AlMoB MAB phase(001) slab, thickness t = 7.7 Å
functional: WC
vacuum work function: 4.43 eV

Zr₃Si₃N₈ (R3)
functional: PBEsol
atomic volume: 11.6 A^3/atom

α-cristobalite SiO₂, boron-for-silicon substitution (B_Si), substitution level 1/8
functional: PBE
remark: doubtful: it includes the strain energy of another functional's geometry
substitution energy E_sub: 3.79 eV

GeTe (P4/nmm)
functional: PBEsol
atomic volume: 25.7 A^3/atom
experimental value: GeTe (Fm-3m): volume = 27.27 Å³/atom (diffraction)

CaMgGe2Si2 (R3m), (11-20) surface, 3.8 Å film
functional: PBEsol
surface energy per unit area: 0.81 J m⁻²

SnBeP₂, (110)-oriented film, approximately 10 Å thick, indexed in the ordered unit cell, with Sb on the outermost P sites
functional: HSE06@PBE
EA: 3.93 eV

rhombohedral graphite (C) (R-3m)
functional: LDA
atomic volume: 8.5 A^3/atom
experimental value: volume = 8.74 Å³/atom (diffraction)

alpha-Fe
functional: SevenNet-l3i5 (machine-learned potential)
atomic volume: 11.5 A^3/atom
experimental value: volume = 11.78 Å³/atom (298 K, diffraction)

NiPt₂Fe (P4/mmm)
functional: PBEsol
DOS within ~0.4 eV of E_F: 0.913 states/eV per atom
spin polarisation near the Fermi level: -45.08 %
highest spin moment of any atom: 3.147 μ_B

ordered Sn₀.₅Ge₀.₅SSe (Pm), isolated sheet, 2-layer slab
functional: vdW-DF-C09
remark: doubtful
ionization potential (IP): 5.86 eV

wurtzite BP(101̄0) slab, thickness t = 11.0 Å
functional: LDA
ionization potential (IP): 5.19 eV

ZrW₂TaSe₈ (Pmm2)
functional: r2SCAN+rVV10
remark: doubtful: it includes the strain energy of another functional's geometry
E_f: -0.81 eV atom⁻¹

ordered Al₀.₇₅In₀.₂₅P₀.₂₅As₀.₇₅ (Pm), neutral interstitial phosphorus (Pᵢ), supercell size: 32 atoms, reference: pure elements
functional: r²SCAN
remark: doubtful: it includes the strain energy of another functional's geometry
E_f: 2.60 eV

ordered Hf₀.₅Zr₀.₅O₂ (Pban), indium-for-hafnium substitution (In_Hf), substitution level 1/4
functional: PBEsol
remark: doubtful
total magnetic moment per cell: 0.493 μ_B
highest spin moment of any atom: 0.033 μ_B

alpha-Si₃N₄, antimony-for-silicon substitution (Sb_Si) (site 2 of 2), substitution level 1/12
functional: WC
remark: doubtful: it includes the strain energy of another functional's geometry
substitution energy E_sub: 7.09 eV

Sn₃S₅Se (R3), isolated sheet, 2-layer slab
functional: HSE06@PBE
remark: doubtful
EA: 5.13 eV

Cr4FeRu3N2 (I4/mmm)
functional: MACE-MPA-0 (machine-learned potential)
bulk modulus B_0: 237 GPa

Zn6S4TeSe (R3)
functional: PBEsol
D_calc: 4.789 g/cm^3
mean distance to the closest neighbouring atom: 2.353 Å
lattice parameter a: 6.745 Å
c lattice constant: 19.20 Å
avg. distance from Se to its 4 NNs: 2.424 Å
avg. distance from Te to its 4 NNs: 2.559 Å

zinc-blende CdO, neutral lithium interstitial (Liᵢ), 32-site supercell
functional: PBEsol
max. displacement of host atoms: 0.199 Å

TlRbO(100) slab (P4/nmm), thickness t = 5.1 Å
functional: PBEsol
surface energy per unit area: 0.13 J m⁻²

MnP-type IrSi(100) slab (Pnma), thickness t = 13.9 Å
functional: r2SCAN+SOC
vacuum work function: 5.07 eV
experimental value: IrSi (Pnma): work function = 5.08 eV (photoemission in UHV)

Al₃InC₃ (P6̄m2)
functional: WC
DOS within ~0.4 eV of E_F: 0.258 states/eV per atom

D019 WCo3 (P63/mmc), (0001) surface, 8.1 Å film
functional: PET-OMat-S (machine-learned potential)
surface energy per unit area: 2.63 J m⁻²

GaAl4PAs4 (R3m), (11-20) surface, 6.0 Å film
functional: PBE
EA: 4.97 eV